Simulation summary

chalcopyrite silver aluminum diselenide by PBEsol → crystallographic density Dx 5.044 g/cc, mean nearest-neighbor separation 2.456 Å, lattice parameter along the a axis 5.909 Å, lattice constant c 11.04 Å, mean Se-site bond distance (CN = 4) 2.508 Å [lab value: density 5.07 g/cm³ (chalcopyrite, X-ray), a = 5.968 Å]
KHgCl3 (Pm-3m), at 2 GPa by PBE → calculated electronic band gap 0.00 eV
Sn2Si3C5 (R3m) by TPSS (remark: doubtful: it includes the strain energy of another functional's geometry) → heat of formation 0.22 eV per atom
Na2CrFeF6 (C2/m) by HSE03 → net spin moment 0.80 Bohr magnetons per atom